Simulation summary

CuMnBaP₂ (space group I-4m2, no. 119)
functional: r²SCAN+rVV10
density: 5.28 g/cc
atomisation energy per atom: 4.24 eV atom⁻¹
N(E_F): 0.26 per eV per atom

GaCu₂Sr (space group R-3m, no. 166)
functional: DFT-PBE
cell volume per atom: 21.3 Å³ per atom
experimental value: volume 20.96 Å³/atom (diffraction)

SnTi₂C MAX phase
functional: DFT (r2SCAN)
density: 6.32 g/cc
formation energy with respect to competing phases: -40 meV/atom
atomisation energy per atom: 5.86 eV atom⁻¹
N(E_F): 0.43 per eV per atom
experimental value: density 6.36 g/cm³

TaNaF₆ (space group R-3, no. 148), (01-12) surface plane
functional: r²SCAN+rVV10
specific surface energy: 0.23 J/m²

Zr₂Sb₂S₇ (space group P-3m1, no. 164), neutral S vacancy (V_S)
functional: r²SCAN+rVV10
net moment change per monovacancy (ΔM_vac): 0.00 μ_B

PtBaRa (space group F-43m, no. 216), (111) surface plane
functional: r²SCAN+rVV10
specific surface energy: 0.44 J/m²

GaIn3P2As2 on AlGaAsSb at −0.9% strain, cation first
functional: VASP (PBE)
remark: positive if it keeps its carrier in the second material
ΔE_v: 0.330 eV
conduction band offset (CBO): -0.320 eV

Au–GaAs(110) junction with 3 ML of BeTe inserted at the interface
functional: DFT-PBEsol
log10 of the midgap density of states: 13.59 per eV and cm²
interfacial work of separation: 1.42 J/m²

BiPd₂Te (space group P-6m2, no. 187)
functional: DFT (r2SCAN)
cell volume per atom: 22.2 Å³ per atom

MnWB (space group Pnma, no. 62)
functional: DFT (r2SCAN)
maximum local moment m_max: 1.92 μ_B
saturation magnetisation μ_0M_s: 0.70 T
Fermi-level spin polarization magnitude: 12 %
energy of the lowest non-ferromagnetic order relative to the ferromagnetic state: 64 meV per magnetic atom

GeH3I
functional: VASP (vdW-DF2)
E_lattice: 54.0 kJ/mol
V_mol: 65.6 cm³/mol
density: 3.09 g/cc

Tl₂O₅C (space group Cmcm, no. 63)
functional: hybrid DFT (HSE06)
theoretical lowest direct bandgap: 1.80 eV

Fe Σ3(111) grain boundary co-doped with W and Zr
functional: our DFT code (PBE)
GB segregation energy: -0.966 eV per solute
grain boundary excess length: 1.49 Å

Nb-doped WS₂ (10^20.7 cm⁻³) grown at 800 °C with an anion share of 0.8
functional: HSE06 defect energies in mass action
remark: an upper limit
common logarithm of the compensating charge per cubic centimetre: 12

HF + O=C(O)C(Cl)(Cl)Cl (250 °C, 6000 Pa)
functional: PySCF (B3LYP, small basis)
remark: the pressure is the additive's, beside 1,000 Pa of HF
helper TS energy on nitride: -0.42 eV
branching fraction of the additive-assisted channel in nitride etching: 0.49
energy of the additive-mediated transition state on the oxide surface: 0.03 eV
decimal logarithm of the rate of nitride etching in nm per minute: -1.91
common logarithm of the selectivity for the nitride: 2.08

Y2Be2SiO7 (space group P21)
functional: DFT (r2SCAN)
net magnetization: 0.00 μB per atom